Computed values

HSE06 gives trigonal ordered Sn$_{0.375}$Ge$_{0.25}$Si$_{0.375}$ [#156] a wavenumber of the lowest-lying optical phonon at the Brillouin zone centre (negative if imaginary) of 37.40 cm⁻¹.
rev-vdW-DF2 gives CuIn3Sb2Te2 [P-4m2] a mean atomic volume of 34.1 Å³ per atom.
MACE-MPA-0 (machine-learned potential) predicts that orthorhombic magnesium osmium oxide (MgOsO$_4$) [#30] has a bulk modulus B$_0$ of 130 GPa.
PBEsol gives post-perovskite MgGeO3 [Cmcm] (+0.5% biaxial strain in the (100) plane) a total (electronic + ionic) dielectric constant of 22.8. Experiment gives unstrained MgGeO3 (Pbca) a static permittivity of 6.8 (polycrystal, microwave dielectric measurement).